Simulation summary

We ran DFT (PBE) on a two-dimensional crystal of AlInCdTe4 and found that its energy of formation is -0.3 eV per atom. When chromium sesquioxide (R-3c, #167) (at 10 GPa) is calculated with DFT (PBE), the volume is 9 Å³ per atom. When Cr2O3 (R-3c) at ambient pressure is measured, the volume is 9.66 Å³/atom (diffraction). When AlCuIr (C2/m, #12) (at 2 GPa) is calculated with r2SCAN meta-GGA, the longest distance from Ir to its first shell of neighbours is 3.005 Å and the change in volume is -0.989 %. We ran Stillinger-Weber (force field) on Zn2SeTe (P3m1, #156) (at 8 GPa) and found that its lowest optical phonon at the zone centre (negative if imaginary) is 77.40 cm⁻¹.